Calculated properties

Crystal & Space group & Case & Functional & Computed band gap [eV] & expt. \\
\hline
tetragonal Ru₄TaW₄ & I4/mmm & - & r2SCAN+rVV10 & 0.00 & - \\
tetragonal AgGd₂Zn & P4/mmm & (001) biaxial strain, ε = -1% & optB88-vdW+U+SOC & 0.00 & - \\
tetragonal AuIr₂Zr & P4/mmm & [001] axis strained uniaxially by -1% & DFT-PBEsol & 0.00 & - \\
Nb2Co3Zn2 & R-3m & spins ferromagnetic & HISS & 0.00 & - \\
FeB-type TiSi & Pnma & - & r2SCAN+D3(BJ)-ATM & 0.00 & band gap = 0 eV (metallic, no gap) \\
Al4SiC4 & P63mc & -2% biaxial strain in the (0001) plane & CAM-B3LYP & 5.12 & unstrained Al4SiC4 (hexagonal wurtzite-type Al4SiC4, P63mc): band gap = 2.5 eV (phase modulated spectroscopic ellipsometry) \\
monoclinic Ge₅SnTa₃ & C2 & - & hybrid DFT (HSE06) & 0.00 & - \\
tetragonal CoGaNiTa & P4₂/mmc & - & hybrid DFT (HSE06) & 0.00 & - \\
tetragonal Cu₅MnSb & P4/mmm & - & DFT-PBEsol & 0.00 & - \\
V6AlGa & Amm2 & - & LAK & 0.00 & - \\
monoclinic O₈VW₃ & Pm & with the lattice vectors of Ti₃VO₈ & MS1 & 0.00 & - \\
monoclinic InS₃Sn & C2/m & - & HSE06+D3(BJ) & 1.40 & - \\